Calculated properties

Task: estimate the DFT-r2SCAN result for MnAl2Ge in #63.
Answer: field gradient Vzz (Mn) 1.45 ×10²¹ V/m², field gradient's asymmetry (Mn) 0.96, quadrupole coupling size (Mn) 11.5 MHz, highest NQR line (Mn) 3.07 MHz, field gradient Vzz (Al) 1.72 ×10²¹ V/m² and field gradient's asymmetry (Al) 0.75

Task: estimate the DFT-r2SCAN result for Sc6Sn2As in #189.
Answer: field gradient Vzz (Sn) 10.0 ×10²¹ V/m², field gradient's asymmetry (Sn) 0.00, field gradient Vzz (As) -6.84 ×10²¹ V/m², field gradient's asymmetry (As) 0.00, quadrupole coupling size (As) 51.4 MHz and highest NQR line (As) 25.7 MHz

Q: What does r²SCAN+rVV10 give for Cs4HI2Br in #10?
A: The volume is 48 Å³/atom.

When C4H8ErNO8 (P21) is measured, the volume is 9.72 Å³/atom (290 K, diffraction).
Task: estimate the r²SCAN+rVV10 result for C4H8ErNO8 in #4.
Answer: volume 9 Å³/atom

Task: estimate the DFT-r2SCAN result for LaCu6Zn6 in #71.
Answer: absorption of a small sphere in water (400 to 700 nm) 21 μm²/μm³ and absorption of a small sphere in water (700 to 1350 nm) 3.1 μm²/μm³

Q: What does DFT-r2SCAN give for Na3MnOS3 in #36?
A: The formation energy is -1.2 eV/atom.

Task: estimate the DFT-r2SCAN result for Zr2Mo in #12.
Answer: quadrupole coupling size (Mo) 2.61 MHz and highest NQR line (Mo) 0.783 MHz

Q: What does DFT-r2SCAN give for LaTiN2 in #129?
A: The calculated band gap is 0.0 eV.

Task: estimate the r²SCAN+U result for Pu2TiF8 in #12.
Answer: mean electron effective mass 15.00 m_e

Task: estimate the r²SCAN + SOC result for Cr2O3 in #167.
Answer: orbital moments (spins along c, Cr) -0.023 μB and orbital moments (spins along a, Cr) -0.023 μB

Task: estimate the DFT-r2SCAN result for Ca2Ni4InAs3 in #115.
Answer: quadrupole coupling size (In) 276 MHz and highest NQR line (In) 46.0 MHz

Q: What does DFT-r2SCAN give for HfTi4N6 in #63?
A: The volume is 10 Å³/atom.

Task: estimate the r²SCAN+rVV10 result for BaPtBi in P-6m2 (remark: metallic, and in good metals electrons carry most of the heat).
Answer: bulk over shear modulus 2.88, longitudinal sound speed 2.94 km/s, transverse sound speed 1.43 km/s, mean sound speed 1.61 km/s, Debye temperature 153 K and minimum lattice thermal conductivity 0.33 W/(m K)

Q: What does DFT-r2SCAN give for Mg6GaO8 in #225?
A: The mean Bader charge (Mg) is 1.75 e, the mean Bader charge (Ga) is 1.92 e and the mean Bader charge (O) is -1.55 e.

Q: What does DFT-r2SCAN give for Sr2Pd3Zn4Al in #115?
A: The states at the Fermi level is 0.41 per eV per atom.

Task: estimate the DFT-r2SCAN result for ZrCo4Ga in #216.
Answer: states at the Fermi level 1.41 per eV per atom